DFT results

| formula | symmetry | method | remark | volume [Å³ per atom] | expt. |
|---|---|---|---|---|---|
| Ti4N3 | I4/mmm, tetragonal | PET-MAD-S 1.6 (machine-learned potential) | - | 10.7 | - |
| ordered Sn0.8Ge0.2S0.2Se1.8 | Cm, monoclinic | rVV10 | - | 26.0 | - |
| TiNiSi2 | P4/nmm, tetragonal | DFT (PBEsol) | - | 13.0 | - |
| VRe2O8 | P-3m1, trigonal | vdW-DF2 | - | 16.5 | - |
| CaAuBi2 | P4/nmm | r2SCAN+SOC | - | 27.1 | - |
| NiAs-type MgSe | P63/mmc | r2SCAN meta-GGA | - | 20.5 | - |
| Dy3PdIn5 | P-62m, hexagonal | DFT (PBEsol) | - | 23.8 | - |
| TaMo2Si6 | C2/m, monoclinic | MACE-MPA-0 (machine-learned potential) | - | 13.8 | - |
| Ca2MgHf9N3 | P-3m1 | SevenNet-0 (machine-learned potential) | - | 19.2 | - |
| Sc3NiZn2 | P2/m, monoclinic | DFT (PBEsol) | - | 17.0 | - |
| ordered TiCoCuGa0.5Al0.5 | P-4m2, tetragonal | SOGGA | - | 12.4 | - |
| Zr2IrCo | Cmcm, orthorhombic | r2SCAN meta-GGA | - | 17.4 | - |
| HgZnCd2S4 | Amm2 | WC | - | 23.2 | - |
| HgHI | P1 | PET-OMat-S+D3(BJ) (machine-learned potential) | - | 29.7 | - |
| Ni3In | P63/mmc | MACE-MPA-0 (machine-learned potential) | - | 13.0 | - |
| CaPS3 | R-3, rhombohedral | rVV10 | - | 23.7 | - |
| Rb2TeBr4I2 | C2/m | PET-OMAD-S+D3(BJ) (machine-learned potential) | - | 34.2 | - |
| L12 TiIr3 | - | r2SCAN meta-GGA | - | 14.3 | volume = 14.36 Å³/atom (diffraction) |
| SrPd4Si4 | I4/m, tetragonal | r2SCAN meta-GGA | - | 17.8 | - |
| Ta5W4 | I4/mmm, tetragonal | r2SCAN meta-GGA | - | 17.0 | - |
| KNaPtAs2 | Cmcm, orthorhombic | vdW-DF2 | - | 27.3 | - |
| Al5InGa2Sb4As4 | P1 | DFT (PBEsol) | - | 27.0 | - |
| Pt3CuAl6 | P3m1 | DFT (PBEsol) | - | 15.6 | - |
| PtFe5 | P-1, triclinic | HSE12s | doubtful: the cell isn't fully relaxed | 14.1 | - |